{"compound": "bcc Fe", "experiment": "volume 11.77 Å³/atom (300 K, diffraction)", "method": "MEAM (force field)", "volume per atom [A^3/atom]": 11.7}
{"compound": "Cs4RuO4", "space_group": "I4/m", "system": "(100) surface, 8.5 Å film", "method": "r2SCAN+D3(BJ)", "remark": "not the ground state; doubtful: it includes the strain energy of another functional's geometry", "surface energy [J/m2]": 0.47}
{"compound": "Fe3 Ga2", "space_group": "R-3m", "system": "(10-11) slab, 6.7 Å film", "method": "DFT-HSE06", "calculated band gap Eg [eV]": 0.00}
{"compound": "KV3Sb5", "space_group": "P6/mmm", "system": "Si substituting for Sb (3-fold site), 1 in 15", "method": "HISS", "electronic density of states near the Fermi level (within about 0.4 eV) [states/eV per atom]": 0.375}